Simulation summary

MnPtAs in F-43m, (110) surface, 10.5 Å film by PBE -> density of states N(E) averaged over approximately EF ± 0.2 eV 0.385 states/eV per atom, near-EF spin polarization 56.66 %, maximum spin magnetic moment on a single atom 3.893 Bohr magnetons
beta-anhydrous magnesium chloride, 2D slab, layer count 1 by rev-vdW-DF2 -> mean nearest-neighbor separation 2.507 Å, thickness d from the bottommost to the topmost atom 2.754 Å, unit-cell edge length a 3.629 Å
PdIn2 in I4/mmm, (010) surface, 5.5 Å film by optB88-vdW -> work function φ 4.08 eV
wolfram (W) in Im-3m, (110) facet, 6.7 Å thick film by PBEsol -> work function φ 4.92 eV [experiment: work function 5.1 eV (single crystal, (110) face, relative to W foil reference taken as 4.55 eV)]
rock-salt titanium(III) nitride(001) slab in Fm-3m, 10.6 Å thick film by PET-OMAD-S (machine-learned potential) -> surface energy σ 1.37 J m-2
GaB4P5 in Cm, neutral Ga on the P site (Ga(P)) (site 1 of 5), 30-atom supercell, elemental reference states by PBEsol -> E_f 2.35 eV
ScSbSe2Te in R3m by PBE+D3(BJ) -> unit-cell edge length a 3.982 Å, lattice parameter c 28.64 Å
ordered NiGe0.5Si0.5, (100)-oriented film, ca. 9 Å thick by r2SCAN -> work function φ 4.70 eV
ordered Ge0.875Si0.125(001) slab in C2/m, 8.0 Å slab, dangling bonds saturated with H by r2SCAN (remark: doubtful: it includes the strain energy of another functional's geometry) -> surface formation energy with respect to the bulk and H2 molecules 0.348 J m-2
CdCu2La2(100) slab in Cmmm, 6.5 Å thick film by PBE -> work function φ 3.22 eV
elemental bismuth (Bi), (11-20)-oriented film, ca. 12 Å thick, outermost bismuth exchanged for tin by PBE -> density of states N(E) averaged over approximately EF ± 0.2 eV 0.579 states/eV per atom
matlockite-type bismuth(III) oxybromide, neutral Bi vacancy (V(Bi)), 24-atom supercell, elemental reference states by rev-vdW-DF2 -> E_f 6.77 eV
CoTiO3 in R-3, Hf substituting for Ti, 1 in 8 by HSE06 -> calculated ε(lowest unoccupied) − ε(highest occupied) 3.400 eV, net μ_spin per cell 24 Bohr magnetons, maximum spin magnetic moment on a single atom 2.605 Bohr magnetons
PtPdGeSi in P21/m, (001) surface, 12.2 Å film by RPBE -> density of states N(E) averaged over approximately EF ± 0.2 eV 0.335 states/eV per atom
ordered Ta0.5Nb0.5C in P4/mmm, Hf-for-Nb substitution (Hf(Nb)), 1 of 8 replaced by PET-OMat-S (machine-learned potential) -> substitution energy -1.15 eV
CrGeTe2 in P-3m1, (10-10) surface, 14.4 Å film by PBE -> mean nearest-neighbor separation 2.830 Å, film thickness t from the outermost nuclear positions 13.37 Å, minimum atomic pair distance r_min 2.744 Å
Tl2Na8Cl7FBr2 in Pm by BLYP -> average electron effective mass 1.14 m₀
ordered In0.4Ga0.6N in R3m, neutral N vacancy (V(N)) (site 5 of 5), periodic cell with 30 atoms by PBEsol -> average outward relaxation of the first-neighbor shell around the defect 0.020 Å, maximum host-atom displacement Δr_max 0.129 Å
ordered MgScAl0.5Ga0.5O4 in Pm by PBEsol -> density 3.917 g/cm3, mean nearest-neighbor separation 1.944 Å, unit-cell edge length a 5.666 Å, cell length b 3.270 Å, lattice parameter c 8.525 Å, conventional unit cell angle β 102.8 °
ZnHfO3 in R32 by PBEsol -> unit-cell edge length a 5.246 Å, lattice parameter c 14.49 Å, density 8.421 g/cm3, mean nearest-neighbor separation 2.017 Å, mean nearest-neighbour (NN) distance of zinc for a coordination number of 3 2.016 Å
monoclinic strontium chromate(VI), (001) facet, 10.3 Å thick film by PET-MAD-S 1.6 (machine-learned potential) -> surface energy σ 0.39 J m-2
ordered Sn0.5Ge2Si0.5N4 in C2/m, C-for-N substitution (C(N)) (next to 3 Ge and 1 Si), 6.25% C-doped by PBEsol (remark: doubtful) -> net μ_spin per cell 0.374 Bohr magnetons, maximum spin magnetic moment on a single atom 0.112 Bohr magnetons
ordered PtGe0.5Si0.5 in Pmc2_1 by PBE (remark: doubtful: it includes the strain energy of another functional's geometry) -> ΔEf -0.48 eV atom⁻¹
SnSi3CGe3 in Cm by PET-OMAD-S (machine-learned potential) (remark: without LO-TO splitting) -> highest optical phonon frequency at Γ 696 cm^-1
Ag3CuBr4 in P-43m by AM05 -> cell volume per atom 28.1 Å3/atom
rutile germanium(IV) oxide in P4_2/mnm by PBE -> calculated widest band gap in the vicinity of the Fermi level 1.454 eV, calculated ε(lowest unoccupied) − ε(highest occupied) 1.454 eV [experiment: band gap 4.6 eV (rutile, single crystal, spectroscopic ellipsometry)]
Ge7Si5 in Cm, In-for-Si substitution (In(Si)) (site 5 of 5), 6.67% In-doped by GFN1-xTB (tight binding) -> calculated ε(lowest unoccupied) − ε(highest occupied) 0.000 eV
ordered KBr0.5Cl0.5 in P4/mmm by PBEsol -> unit-cell edge length a 5.414 Å, lattice parameter c 3.835 Å
zinc-blende gallium monoarsenide in F-43m by PBEsol -> incompressibility 70 GPa [experiment: bulk modulus 74.8 GPa (zincblende)]
ordered Sn0.5Si0.5O2 in Fmmm by r2SCAN (remark: doubtful) -> orientationally averaged effective hole mass (harmonic average) 1.604 m₀
ordered WAsI0.25Br0.75 in Pm by PET-OMAD-S (machine-learned potential) (remark: doubtful: it includes the strain energy of another functional's geometry) -> ΔEf 0.07 eV atom⁻¹
CoMnSb4(110) slab in P2/m, 11.4 Å thick film by PBEsol -> work function φ 4.53 eV